Crystal, Space group, Case, Theory, Remark, Result, measured
ordered Cd0.5Zn0.5Te, No. 156, "vanadium replacing zinc, 1/9 substitution", r2SCAN meta-GGA, -, a 4.478 Å; c 7.372 Å; average distance from the dopant site to its 4 nearest neighbors 2.747 Å; atomic volume change ΔΩ/Ω0 0.493 %, -
ordered Hf0.375Zr0.625N, No. 166, "titanium replacing zirconium (Ti_Zr) (site 3 of 3), 1/10 substitution", r2SCAN meta-GGA, -, a 6.430 Å; c 15.76 Å; average distance from the dopant site to its 6 nearest neighbors 2.261 Å; atomic volume change ΔΩ/Ω0 -1.128 %, -
Mo3S3I, No. 148, -, r2SCAN meta-GGA, -, a 9.747 Å; c 10.53 Å, "a = 9.64, c = 10.44 Å"
Ta4NbW5, P4/mmm, "Sn substituting for Nb, 1 in 4", r2SCAN meta-GGA, -, a 3.232 Å; c 16.16 Å; average distance from the dopant site to its 8 nearest neighbors 2.844 Å; atomic volume change ΔΩ/Ω0 0.500 %, -
rubidium hydrosulfide, No. 160, "radium replacing rubidium (Ra_Rb), 1/12 substitution", r2SCAN meta-GGA, -, a 5.190 Å; c 10.18 Å; average distance from the dopant site to its 3 nearest neighbors 3.149 Å; atomic volume change ΔΩ/Ω0 -0.621 %, -
AgPd3Ba2Sb4, No. 115, -, r2SCAN meta-GGA, -, a 4.801 Å; c 10.88 Å, -
ZnLiRbO2, No. 12, -, HSE06 hybrid DFT, -, a 10.87 Å; b lattice parameter 3.389 Å; c 8.455 Å; mass density 4.569 g/cm^3; ⟨dNN⟩ 2.150 Å; conventional unit cell angle β 117.7 degrees, -
Y5Ge3, No. 193, "gold replacing germanium (Au_Ge), 1/12 substitution", r2SCAN meta-GGA, -, a 8.497 Å; c 6.476 Å; average distance from the dopant site to its 11 nearest neighbors 3.235 Å; atomic volume change ΔΩ/Ω0 0.623 %, -
CdBa2P2, No. 36, -, r2SCAN meta-GGA, -, a 4.497 Å; b lattice parameter 17.09 Å; c 8.010 Å; mass density 4.845 g/cm^3; ⟨dNN⟩ 2.886 Å; minimum interatomic distance 2.671 Å, "a = 4.473 Å (single crystal, 200 K, single-crystal X-ray diffraction, on the paper's own axes)"
Pd3Ir, No. 139, -, r2SCAN meta-GGA, -, a 3.906 Å; c 7.672 Å; mass density 14.51 g/cm^3; ⟨dNN⟩ 2.737 Å; minimum interatomic distance 2.737 Å, -
Pd9ZrLa2, No. 123, -, r2SCAN meta-GGA, -, a 4.131 Å; c 12.44 Å, -
ordered Hg0.6Zn0.4Se0.2Te0.8, No. 44, -, r2SCAN meta-GGA, -, a 4.440 Å; b lattice parameter 4.459 Å; c 31.62 Å, -
TlScK2I6, No. 146, "strontium replacing potassium (Sr_K) (site 1 of 2), 1/8 substitution", r2SCAN meta-GGA, -, a 8.427 Å; c 22.05 Å; average distance from the dopant site to its 6 nearest neighbors 3.317 Å; atomic volume change ΔΩ/Ω0 -0.129 %, -
Cu2Mg2Ca, No. 12, -, r2SCAN meta-GGA, -, a 10.40 Å; b lattice parameter 4.061 Å; c 5.211 Å; mass density 3.368 g/cm^3; ⟨dNN⟩ 2.649 Å; conventional unit cell angle β 104.8 degrees, -
Sn3Pd2RuMg3, No. 189, -, r2SCAN meta-GGA, -, a 7.594 Å; c 3.337 Å, -
ordered Hf0.75Zr0.25O2, No. 121, -, r2SCAN meta-GGA, -, a 5.067 Å; c 10.42 Å, -
AlSeI, C2/m, "Bi substituting for Se, 1 in 12", r2SCAN+D3(BJ), -, a 15.06 Å; b lattice parameter 3.943 Å; c 7.161 Å; average distance from the dopant site to its 3 nearest neighbors 2.806 Å; atomic volume change ΔΩ/Ω0 1.502 %, -
MoP, P3m1, "La substituting for Mo, 1 in 18", r2SCAN meta-GGA, -, a 3.284 Å; c 3.212 Å; average distance from the dopant site to its 6 nearest neighbors 2.670 Å; atomic volume change ΔΩ/Ω0 4.035 %, -
sodium bismuth titanate, No. 99, -, r2SCAN meta-GGA, -, a 5.357 Å, -
Gd2S3-type scandium oxide, No. 62, -, r2SCAN meta-GGA, -, a 5.613 Å; b lattice parameter 3.049 Å; c 12.07 Å; mass density 4.436 g/cm^3; ⟨dNN⟩ 2.093 Å; avg. distance from Sc to its 7 NNs 2.202 Å, "Sc2O3 (cubic, Ia-3): density = 3.86 g/cm³ (293 K)"
ordered Ta0.5Nb0.5SiP, No. 99, "carbon replacing phosphorus (C_P) (next to 4 Nb, 4 P and 1 Ta), 1/16 substitution", r2SCAN meta-GGA, -, a 3.410 Å; c 7.752 Å; atomic volume change ΔΩ/Ω0 -0.689 %, -
Ga5IrTi, No. 123, -, r2SCAN meta-GGA, -, a 4.163 Å; c 6.522 Å, -
Pt2ZrS3Se3, No. 156, -, r2SCAN+D3(BJ), -, a 7.316 Å; c 16.59 Å, -
zinc-blende AlP, F-43m, -, HSE06 hybrid DFT, -, a 5.476 Å, a = 5.463 Å (cubic)
Nb2Co, -, "(101) film, about 10 Å thick", DFT (PBEsol), -, a 6.050 Å; b lattice parameter 7.811 Å; ⟨dNN⟩ 2.489 Å; thickness excluding van der Waals radii 8.042 Å, -
Al4Fe3Mn, No. 123, "nickel replacing iron (Ni_Fe) (site 2 of 2), 1/12 substitution", r2SCAN meta-GGA, "doubtful: the cells may be in different spin or electronic states, so their differences needn't come from the stated change", a 2.904 Å; c 11.98 Å; average distance from the dopant site to its 8 nearest neighbors 2.507 Å; atomic volume change ΔΩ/Ω0 2.902 %, -
Nb2Ta3Hf2C7, No. 166, -, r2SCAN meta-GGA, -, a 3.191 Å; c 54.79 Å, -
V2La3N6, No. 139, -, r2SCAN meta-GGA, -, a 3.902 Å; c 20.00 Å; mass density 6.572 g/cm^3; ⟨dNN⟩ 2.079 Å; minimum interatomic distance 1.782 Å, "a = 3.905, c = 20.215 Å (diffraction)"
skippenite (Bi2Se2Te), R-3m, "Lu substituting for Bi, 12.5% Lu", HSE06+D3, -, a 4.216 Å; c 30.10 Å; average distance from the dopant site to its 6 nearest neighbors 2.947 Å; atomic volume change ΔΩ/Ω0 0.075 %, -
SrMg2H6, P-31m, "Au substituting for Mg, 1 in 6", HSE06 hybrid DFT, -, a 5.218 Å; c 5.073 Å; average distance from the dopant site to its 6 nearest neighbors 1.979 Å; atomic volume change ΔΩ/Ω0 -0.862 %, -
MnPtNi2N, P4/mmm, "V substituting for Mn, 1 in 8", r2SCAN meta-GGA, -, a 3.805 Å; c 7.746 Å; average distance from the dopant site to its 2 nearest neighbors 1.944 Å; atomic volume change ΔΩ/Ω0 -0.257 %, -
D019 Co3Mo, No. 194, "aluminum replacing molybdenum (Al_Mo), with 16.7% aluminum", r2SCAN meta-GGA, -, a 5.050 Å; c 4.061 Å; average distance from the dopant site to its 12 nearest neighbors 2.527 Å; atomic volume change ΔΩ/Ω0 -1.136 %, -